Experiment gives unstrained ZnS (2H, P63mc) a band gap of 3.91 eV (2 K, gap at Gamma). At the DD-RSH-CAM level, wurtzite ZnS (space group P63mc) (-1.6% uniaxial strain along [11-20]) shows a calculated smallest direct gap of 3.967 eV.

At the M06 level, YPdAs (space group F-43m) (on the lattice of YPdSb) shows a calculated smallest direct gap of 0.879 eV.

In the lab, BiNbO4 (P-1) shows an optical gap of 3.36 eV (at an unstated temperature, by diffuse reflectance, on a polycrystal). According to r2SCAN+D3(BJ), BiNbO4 (space group Pbcn) (on the lattice of BiVO4) has a calculated smallest direct gap of 2.808 eV.

At the PBEsol level, half-Heusler NbRhSn (uniaxial [111] strain of +0.75%) shows a calculated smallest direct gap of 0.876 eV.

At the r2SCAN50+SOC level, ordered GeS0.75Se0.25 (space group I4/mmm) shows a calculated smallest direct gap of 1.235 eV.

According to LAK, LiHSe (space group Cc) has a calculated smallest direct gap of 3.399 eV.

According to HSE06, LaTe2 (space group C2/m) has a calculated smallest direct gap of 1.458 eV.

At the GLLB-SC level, MgCdSTe (space group R3m) (+2% biaxial strain in the (0001) plane, other dimensions held) shows a calculated smallest direct gap of 2.143 eV.

As measured, unstrained SiC (3C, F-43m) has a smallest direct gap of 6.0 eV (298 K). According to PBEsol, 15R-SiC (space group R3m) ((11-20) in-plane biaxial strain of +1.6%) has a calculated smallest direct gap of 3.040 eV.

At the HSE06 level, ordered Cd0.4Zn0.6S0.4Te0.6 (space group R3m) shows a calculated smallest direct gap of 0.943 eV.

Measurements on ZnS0.2Se0.8 (P63mc) find a band gap of 2.84 eV (nanostructure, UV-vis absorption edge). At the HSE06 level, ordered ZnS0.2Se0.8 (space group R3m) shows a calculated smallest direct gap of 2.541 eV.

At the HSE06 level, PbCd3S4 (space group Cm) shows a calculated smallest direct gap of 2.775 eV.

At the PBEsol+D3(BJ) level, Rb2GeF4Br2 (space group I4/mmm) ((100) in-plane biaxial strain of +1.5%) shows a calculated smallest direct gap of 3.932 eV.

According to HSE06, RbPdO6Br (space group P312) (same cell size and shape as CsPdO6Br) has a calculated smallest direct gap of 3.206 eV.

At the PBEsol level, Li4SrP2 (space group R-3m) shows a calculated smallest direct gap of 1.738 eV.

At the rVV10 level, HfSn4S6Se4 (space group P3m1) (-1.5% biaxial strain in the (0001) plane) shows a calculated smallest direct gap of 0.646 eV.

According to HSE06, In2Al4P3Sb3 (space group P3m1) ((11-20) in-plane biaxial strain of -1%) has a calculated smallest direct gap of 0.293 eV, an energy relative to the unstrained cell of 2.284 meV/atom and a mean in-plane stress, positive in tension of -1.380 GPa.

Experimentally, CuIn0.5Ga0.5Te2 (alloy, I-42d) has a band gap of 1.27 eV (film, optical absorption). According to HSE06, ordered CuIn0.5Ga0.5Te2 (space group I-4) (under 8 GPa) has a calculated smallest direct gap of 1.672 eV.

At the PBEsol level, chalcopyrite-type CuPN2 (uniaxial [001] strain of +1.6%) shows a calculated smallest direct gap of 2.060 eV.

At the revM11 level, Ba2LaNbO6 (space group I4/m) (uniaxial [100] strain of -1.6%) shows a calculated smallest direct gap of 10.33 eV.

Measurements on unstrained GaS (hexagonal, P63/mmc) find a smallest direct gap of 3.05 eV. At the HSE06+D3(BJ) level, GaS (space group R3m) (-1.5% biaxial strain in the (0001) plane) shows a calculated smallest direct gap of 3.183 eV.

According to HSE06, Ba4Li3AgSb4 (space group Imm2) has a calculated smallest direct gap of 1.347 eV.

According to PBEsol, BaCu2SiTe3Se (space group Cm) has a calculated smallest direct gap of 0.991 eV.

As measured, Ba0.5Sr0.5MoO4 (alloy, I41/a) has a band gap of 4.71 eV (nanostructure, UV-visible absorption). At the PBEsol level, ordered Ba0.5Sr0.5MoO4 (space group Pm) ((100) in-plane biaxial strain of +0.8%) shows a calculated smallest direct gap of 3.908 eV.